Calculated properties

3C-silicon carbide, uniaxial strain ∥ [110]: -0.75% | r2SCAN | electron band mass 0.29 m0 [experiment: unstrained SiC (zincblende, F-43m): electron mass 0.31 m_e]
V4CN3 [P3m1, No. 156], at 1.5 GPa | PBE | density of states within about 0.2 eV of the Fermi energy 0.751 states/eV per atom
FeCo2Ni [C2/m, No. 12] | PBE | unit-cell parameter a 8.296 Å | cell parameter along the b axis 2.495 Å | c-axis length 4.382 Å | ρ 8.627 g/cm^3 | average nearest-neighbor distance 2.493 Å | ∠(a, c) of the conventional cell 99.47 deg
Ba2ZrPbO6 [Fm-3m], -3% biaxial strain in the (001) plane | PBE | volume 15.1 Å³/atom
LaYAl2O6 [P4/mmm] | PBE0@PBE | calculated energy gap 5.61 eV
BAl3Sb4 [Pmm2] | PBEsol | density of states within about 0.2 eV of the Fermi energy 0.327 states/eV per atom
Li8HfO6 [R-3, No. 148], at 3 GPa | PBEsol | relative volume change -2.730 %
lead bismuth niobate [I4/mmm, No. 139] | PBE+D3(BJ) | electron band mass 0.44 m0
VNbC2 [R-3m, No. 166] | PBE | volume 10.2 Å³/atom
rock-salt boron phosphide | PBE | volume 10.1 Å³/atom [experiment: BP (F-43m): volume 11.68 Å³/atom (diffraction)]
Sc2Ge2Se5 [P-3m1, No. 164] | PBE (remark: doubtful: it includes the strain energy of another functional's geometry) | ΔEf -0.99 eV per atom
Zr2NbV2Re [C2/m, No. 12], (010) in-plane biaxial strain of -1.5% | PET-MAD-S 1.6 (machine-learned potential) | volume 17.5 Å³/atom
Sc2GaAlN4 [P4/mmm] | PET-OMat-S+D3(BJ) (machine-learned potential) | Voigt–Reuss–Hill shear modulus 155.1 GPa | E_Hill 373.2 GPa | elastic modulus C11 453.8 GPa | elastic modulus C12 70.27 GPa | elastic modulus C13 118.7 GPa | elastic modulus C33 363.6 GPa
gamma-triphosphorus pentanitride, (001) in-plane biaxial strain of -2.4% | PBEsol (remark: without LO-TO splitting) | highest-frequency Γ mode without LO–TO splitting 1183 cm⁻¹
VWO5 [Amm2, No. 38] | PET-OMat-S (machine-learned potential) | volume 13.3 Å³/atom
PtIr7Ge7Si [Cm, No. 8] | LDA | density of states within about 0.4 eV of the Fermi energy 0.376 states/eV per atom
Hf2Nb3N5 [R-3m] | LDA | density of states within about 0.2 eV of the Fermi energy 0.405 states/eV per atom
ZrHf3Si4 [Pm, No. 6], (001) in-plane biaxial strain of +2.4%, no out-of-plane cell relaxation | PET-OMat-S (machine-learned potential) | E_strain 20.18 meV per atom | average in-plane stress (σxx + σyy)/2 (tensile > 0) 7.414 GPa
NbMoSe2S2 [P3m1], P3m1 order with 40% unlike pairs | PBE+D3(BJ) | unit-cell parameter a 3.286 Å | c-axis length 12.26 Å | ρ 5.953 g/cm^3 | average nearest-neighbor distance 2.475 Å
Ta2W3Ge2Si8 [Fmm2], +1% biaxial strain in the (001) plane | optB88-vdW | density of states within about 0.4 eV of the Fermi energy 0.259 states/eV per atom
Pb3SnTi2O9 [P4/mmm, No. 123] | PBEsol | electron band mass 0.68 m0
BaBeS2 [P3m1, No. 156] | PBEsol (remark: without LO-TO splitting) | highest-frequency Γ mode without LO–TO splitting 577 cm⁻¹
Pb2SSe [P4/nmm] | SevenNet-0 (machine-learned potential) (remark: doubtful: it includes the strain energy of another functional's geometry) | ΔEf -0.55 eV per atom
AsBNP [P3m1, No. 156] | revPBE+D3(BJ) | density of states within about 0.2 eV of the Fermi energy 0.351 states/eV per atom | Fermi-surface average of vF 4.237 10⁵ m/s